First-principles data

ScBr2Cl (No. 12) | r²SCAN+rVV10 | shear elastic modulus 9 GPa | Young's modulus 22 GPa
RbYMnWO6 (No. 4) | r²SCAN+U | magnetization M 0.0 μB per atom
Ba6Sc2Ga4O15 (No. 13) | HSE06 | computed bandgap energy 5.1 eV
MnFeIn2 (P4/mmm) | r²SCAN | magnetization M 0.0 μB per atom
tau4-FeAl3Si2 (No. 60) | r²SCAN | volumetric mass density 3.76 g/cm3 | E_hull (compound itself excluded from the hull) 16 meV per atom | atomization energy per atom 4.28 eV atom⁻¹ | D(E_F) 0.29 per eV per atom
LiTaO2 (No. 194) | HSE06 | computed direct gap E_g^dir 2.71 eV | computed band gap with SOC 2.47 eV
SrAu2Se2 (No. 141) | a photovoltaic cell's simulation (drift-diffusion, with HSE06's gap and AMSET on r²SCAN's bands) | PV cell efficiency (lamp illumination) 5.06 % | J–V curve fill factor under lamp irradiation 77 % | short-circuit responsivity under the lamp spectrum 64 mA/W | open-circuit photovoltage under lamp light 1.02 V
FeZn (No. 123), (110) face | r²SCAN | surface formation energy 1.8 J/m^2
chalcopyrite CaGeN2 | r²SCANh | V/N 13 Å³/atom
Cd3AsI3 (No. 62) | HSE06 | computed bandgap energy 1.9 eV
Ca2FeRhO6 (No. 14) | r²SCAN+U | magnetization M 0.0 μB per atom
ZnBe3Te4 (No. 121) | AFQMC on cohesion (against r²SCAN) | auxiliary-field quantum Monte Carlo correction to the cohesive energy -0.01 eV atom⁻¹
CaAl2Sb2O7 (R32), (0001) surface | r²SCAN (remark: perhaps lowered by a distortion) | surface formation energy 0.8 J/m^2
TiRhAs (No. 62) | r²SCAN+rVV10 | volumetric mass density 8.44 g/cm3 | E_hull (compound itself excluded from the hull) 29 meV per atom | atomization energy per atom 5.57 eV atom⁻¹ | D(E_F) 0.14 per eV per atom
double perovskite Sr2YOsO6 | r²SCAN | maximum magnetic moment on an individual atom 1.37 μB | magnetization 0.00 T | min(E_non-FM) − E_FM -48 meV per magnetic atom [measured: ordered moment = 1.91 μB (for Os, by neutron diffraction)]
Ca2NiSi (No. 160), (0001) face, without spin polarization | r²SCAN | surface formation energy 0.4 J/m^2